Simulation summary

Formula & Space group & System & Functional & Remark & Result & lab value \\
\hline
TlTiSbO$_6$ & P312, no. 149 & - & r2SCAN meta-GGA & - & lattice thermal conductivity κ$_a$ at 300 K from r2SCAN BTE calculations 6.67 W/mK; b-axis κ$_l$ at T = 300 K obtained by solving the BTE with the r²SCAN functional 6.67 W/mK; phonon thermal conductivity along the c axis at 300 K from r2SCAN Boltzmann transport calculations 6.08 W/mK; Λ$_{50}$ at 300 K (phonon BTE, r2SCAN) 35.6 nm; average lattice thermal conductivity κ$_L$ at 300 K without isotope scattering (Boltzmann transport equation, r2SCAN) 6.49 W/mK; r2SCAN BTE 4ph share of heat-carrying phonon scattering at T = 300 K 5.3 % & - \\
AgPtF$_6$ & P$\bar{1}$, no. 2 & - & Boltzmann equation in r2SCAN & without scattering by spins & κ$_L$ anisotropy (max/min) at 300 K from the r²SCAN phonon BTE 1.35; smallest eigenvalue of the κ$_L$ tensor at 300 K (r2SCAN-BTE) 1.44 W/mK; avg. lattice thermal conductivity (LTC) at 300 K with the r2SCAN meta-GGA 1.72 W/mK & - \\
Li$_2$MgSiSe$_4$ & I$\bar{4}$2m, no. 121 & - & r2SCAN+rVV10 & - & volume 23 Å3/atom & - \\
Pd$_4$Cu$_5$Al(02$\bar{1}$) surface & P$\bar{1}$, no. 2 & - & r2SCAN meta-GGA & - & WF 4.8 eV & - \\
orthorhombic magnesium germanium nitride & - & temperature: 300, mass of: Ge, mass: 28.0 & Boltzmann equation in r2SCAN, with Ge's mass set to 28 & - & relative coherence contribution to the lattice thermal conductivity at 300 K (BTE, r2SCAN, one element's mass changed) 0.00 %; r2SCAN BTE 4ph share of heat-carrying phonon scattering at T = 300 K with mass substitution on one element 2.0 %; phonon MFP at 50% κ$_L$ accumulation at 300 K from the r2SCAN BTE with the atomic mass of one element modified 220.8 nm; r2SCAN phonon thermal conductivity in the a direction at 300 K from Boltzmann transport theory with one element's mass artificially altered 76.49 W/mK; κ$_l$,b (300 K, BTE, r2SCAN, mass substitution on one element) 76.65 W/mK; lattice thermal conductivity along the c axis at 300 K (BTE, r2SCAN, one element's mass modified) 78.39 W/mK & - \\
Ti$_2$MnZnO$_6$ & R3, no. 146 & - & r2SCAN+U & - & mass per unit volume 4.92 g/cm³; ΔE vs. competing phases 41 meV/atom & - \\
LaSiTe3 & P21/c & - & Boltzmann equation in r2SCAN & - & off-diagonal fraction κ$_{OD}$/κ$_L$ at 300 K (BTE, r2SCAN) 16.86 %; κ$_L$ anisotropy (max/min) at 300 K from the r²SCAN phonon BTE 1.41; smallest eigenvalue of the κ$_L$ tensor at 300 K (r2SCAN-BTE) 0.70 W/mK; mean ratio of phonon line width to phonon frequency at 300 K (DFT-BTE, r2SCAN) 2.01 %; avg. lattice thermal conductivity (LTC) at 300 K with the r2SCAN meta-GGA 0.841 W/mK & - \\
CsHg$_3$Bi & Cmcm, no. 63 & - & r2SCAN+rVV10 & - & formation energy -0.2 eV/atom & - \\
Ca$_5$Zn$_3$ & I4/mcm, no. 140 & - & r2SCAN meta-GGA & - & volume 29 Å3/atom & - \\
L21 Co$_2$FeSn(331) surface & - & - & r2SCAN meta-GGA & - & WF 4.3 eV & - \\
TaMn2 & P63/mmc & - & r2SCAN+DMFT at 600 K with a fixed double counting & - & relative change in ρ at one-tenth of the assumed scattering rate 34 %; κ$_{el}$ (DMFT, PM phase, T = 600 K) 16.3 W/mK & - \\
RbGdCdTe$_3$ & Cmcm, no. 63 & temperature: 300 & Boltzmann equation in PBEsol & without scattering by spins & average lattice thermal conductivity at 300 K from the Boltzmann transport equation (PBEsol) 0.664 W/mK; smallest eigenvalue of κ$_{lat}$ (PBEsol, phonon BTE, T = 300 K) 0.24 W/mK; PBEsol-BTE phonon thermal conductivity anisotropy factor (maximum/minimum) at T = 300 K 4.55 & - \\
Hf$_4$ZrC$_4$ & P$\bar{1}$, no. 2 & - & r2SCAN meta-GGA & - & K$_0$ 201 GPa & - \\
La3AlS6 & Cmc21 & - & HSE06+D3 & - & formation energy -2.2 eV/atom & - \\
Mg$_3$SeS$_2$ & P$\bar{3}$m1, no. 164 & - & DFT-LDA & - & R(58.4 nm) from TDDFT 6.1 %; R(30.4 nm) from TDDFT 0.11 %; inverse absorption coefficient α⁻¹ at 58.4 nm from time-dependent density functional theory 26.3 nm; inverse absorption coefficient α⁻¹ at 30.4 nm from time-dependent density functional theory 618.6 nm & - \\
AuTl8 & I4/mmm & - & DFT (PBEsol) & - & formation energy 0.0 eV/atom & - \\
Ni$_3$Ga$_7$ & Im$\bar{3}$m, no. 229 & - & DFT (PBEsol) & - & formation energy -0.4 eV/atom & - \\
YGa$_2$ & P6/mmm, no. 191 & element: Ga & PBEsol, harmonic & - & 1D u$_{rms}$ (Ga, 298 K, PBEsol) 0.112 Å & - \\
Tm$_2$O$_2$(CN$_2$) & P$\bar{3}$m1, no. 164 & - & HSE06 hybrid DFT & 4f levels left out & theoretical E$_g$ (direct) 5.27 eV & - \\
Mn$_3$Sn(PO$_4$)$_4$ & Pm, no. 6 & - & r2SCAN, with a whole hole & - & absorption cross-section at the first P K-edge peak with a full core hole 0.715 Mb; position of the first P K-edge XANES peak (full core hole) 2152.24 eV; P K-edge E$_0$ (first inflection, FCH) 2151.4 eV; position of the most intense feature in the phosphorus K-edge spectrum calculated with a full 1s hole 2152.2 eV & - \\
magnesium zirconate (MgZrO$_3$) & R$\bar{3}$, no. 148 & temperature: 300 & DFT (PBEsol) & - & lattice thermal conductivity κ$_l$ parallel to c at T = 300 K from Boltzmann transport calculations with the PBEsol functional 8.66 W/mK & - \\
HgCd2Te3 & Cmc21 & - & derived from AMSET without the carriers' screening of phonons (r2SCAN's bands fitted to HSE06's, with spin-orbit coupling), and from the phonons' Boltzmann equation (r2SCAN+rVV10) & - & ZT_max (n-type, T = 600 K, κ$_{ph}$ scaled from 300 K) 0.452 & - \\
Bi$_3$InSe$_6$ & P2$_1$/m, no. 11 & - & HSE06 hybrid DFT & - & theoretical E$_g$ 1.2 eV & Bi1.5In0.5Se3 (alloy, R-3m): band gap = 0.6 eV (film, optical) \\
anti-Ruddlesden-Popper Ca$_4$Sb$_2$O & I4/mmm, no. 139 & - & r2SCAN meta-GGA & - & shear modulus of elasticity 37 GPa; modulus of elasticity 90 GPa & - \\
YAgO2 & P63/mmc & - & HSEsol & - & volume 16 Å3/atom & - \\
Sr$_2$YAg$_5$S$_6$ & C2/m, no. 12 & - & a photodiode's simulation (drift-diffusion, with HSE06's gap and AMSET on r2SCAN's bands) & - & PD bandwidth 2.17 GHz; efficiency-bandwidth product 2.17 GHz; J$_{sat}$ 187.0 A/cm²; quantum efficiency η at λ = 355 nm 100 % & - \\
GeVO(PO$_4$) & P$\bar{1}$, no. 2 & - & r2SCAN+U & - & formation energy -2.2 eV/atom & - \\
Ti2Pt & I4/mmm & - & r2SCAN, Reuss's bound at 300 K & - & r2SCAN-calculated K$_{Reuss}$ at 300 K 165.4 GPa & - \\
NiAs-type scandium monotelluride & - & - & r2SCAN meta-GGA & - & volume 26 Å3/atom & - \\
Sc$_7$Sn$_3$N$_2$ & I4/mmm, no. 139 & - & r2SCAN meta-GGA & - & volume 19 Å3/atom & - \\
In$_2$ZrSe$_3$ & P2$_1$/m, no. 11 & - & HSEsol & - & theoretical E$_g$ (direct) 0.45 eV; mass per unit volume 5.78 g/cm³; ΔE vs. competing phases 54 meV/atom & - \\
AlGeTe & R$\bar{3}$m, no. 166 & - & r2SCAN meta-GGA & - & theoretical E$_g$ (direct) 0.94 eV & - \\